Calculated properties

Crystal  Symmetry  Method  Remark  Result  lab value
Zr3Si4C7  R3m, no. 160  PBEsol  -  hole mass (harmonic mean over directions) 1.521 m_e  -
In4AlAsP4  R3m  PET-MAD-S 1.6+D3(BJ) (machine-learned potential)  -  volume 24.8 Å³/atom  -
ordered Al0.5Ga0.5Pd  Cmcm, no. 63  PET-OMat-S (machine-learned potential)  without LO-TO splitting  top optical phonon 258 cm-1  -
rhombohedral WS2  -  r2SCAN+D3(BJ)  -  volume 18.0 Å³/atom  volume 17.74 Å³/atom (diffraction)